First-principles data

When ordered In<sub>0.4</sub>Ga<sub>0.6</sub>Sb [#44] (uniaxial strain ∥ [100]: -3.6%) is calculated with optB88-vdW, the volume is 32.4 Å³/atom.

When AlCsSiO<sub>4</sub> [#1] is calculated with LDA, the mean electron mass is 0.42 m_e.

When Ta6MnCoC8 [C2/m] (-1% biaxial strain in the (100) plane) is calculated with MACE-MPA-0 (machine-learned potential), the energy relative to the unstrained cell is 2.948 meV/atom and the mean in-plane stress, positive in tension is -4.651 GPa.

We ran PBEsol on Al<sub>5</sub>CuAg<sub>4</sub> [#187] and found that its density of states within about 0.2 eV of the Fermi level is 0.235 states/eV per atom.

When a sheet of VSSe is calculated with PW91, the largest spin moment on one atom is 0.894 μB.

We ran PET-OMat-S (machine-learned potential) on Ni<sub>3</sub>Fe<sub>2</sub>Mn [#47] (-1.2% biaxial strain parallel to (100)) and found that its energy relative to the unstrained cell is 3.307 meV/atom and its mean in-plane stress, positive in tension is -3.924 GPa.

We ran r2SCAN on CrVO4 [Pmn21] and found that its net moment is 0.50 μB/atom.

When NiFeB [#46] (+2.4% biaxial strain parallel to (001)) is calculated with PBE, the density of states within about 0.2 eV of the Fermi level is 0.703 states/eV per atom, the spin polarisation near the Fermi level is -47.25 %, the largest spin moment on one atom is 2.183 μB, the energy relative to the unstrained cell is 10.20 meV/atom and the mean in-plane stress, positive in tension is 7.392 GPa.

When δ′-niobium(III) nitride is calculated with PBEsol (remark: doubtful), the mean Fermi velocity is 4.780 10⁵ m/s.

We ran PBEsol on Al<sub>2</sub>PtTa [#139] and found that its density of states within about 0.2 eV of the Fermi level is 0.590 states/eV per atom and its mean Fermi velocity is 3.445 10⁵ m/s.

We ran PBE+D3(BJ) on GaB<sub>7</sub>N<sub>4</sub>P<sub>4</sub> [#25] and found that its density is 2.715 g/cm³, its mean distance to the nearest neighbour is 1.597 Å, its lattice constant a is 5.888 Å, its lattice constant b is 6.598 Å, its lattice constant c is 5.122 Å and its mean distance from the Ga site to its 3 nearest neighbours is 1.941 Å.

When NiCoWMn [#69] (-0.75% biaxial strain parallel to (001)) is calculated with PET-OMAD-S (machine-learned potential), the volume is 11.4 Å³/atom.

We ran r2SCAN on NbTaO<sub>5</sub> [#10] (remark: doubtful) and found that its mean electron mass is 0.72 m_e.

We ran PBEsol on Sn3GeTe3Se [R3m] (-3% biaxial strain in the (0001) plane, other dimensions held) and found that its energy relative to the unstrained cell is 16.92 meV/atom and its mean in-plane stress, positive in tension is -3.182 GPa.

When ordered HfS<sub>0.25</sub>Se<sub>1.5</sub>Te<sub>0.25</sub> [#156] is calculated with PBE+D3(BJ), the volume is 24.3 Å³/atom.

We ran PBEsol on ScBiH<sub>6</sub> [#225] and found that its elastic constant C44 is 3.54 GPa.

When LaGdSi<sub>4</sub> [#119] is calculated with MACE-MPA-0 (machine-learned potential), the energy of formation is -0.63 eV/atom.

In experiments on Cd2CaSb2 (P-3m1), the volume is 28.44 Å³/atom (diffraction). When Cd<sub>2</sub>CaSb<sub>2</sub> [#164] is calculated with PET-OMat-S (machine-learned potential), the volume is 29.5 Å³/atom.

We ran PBEsol on a sheet of ordered GaInSe<sub>0.5</sub>Te<sub>2.5</sub> and found that its theoretical band gap is 0.30 eV.

We ran HSE06@PBE on ordered GeS<sub>0.5</sub>Te<sub>0.5</sub> [#160] (+0.5% biaxial strain parallel to (10-10)) and found that its theoretical smallest direct gap is 0.531 eV.

When elpasolite FeKRb<sub>2</sub>F<sub>6</sub> is calculated with PBE, the largest spin moment on one atom is 3.904 μB.

We ran PBE on SnAlPr [#109] (+1.5% biaxial strain parallel to (001)) and found that its strain normal to the (001) plane is -1.000 %.

As measured, SiC (P63mc) has a band gap of 2.8 eV (8-layer polytype, optical). When 8H-carborundum is calculated with PBE+D3(BJ), the theoretical band gap is 2.02 eV.

When platinum disulphide [#164] (-0.8% biaxial strain parallel to (0001)) is calculated with GFN1-xTB (tight binding), the lowest optical phonon at the zone centre (negative if imaginary) is -280.6 cm⁻¹.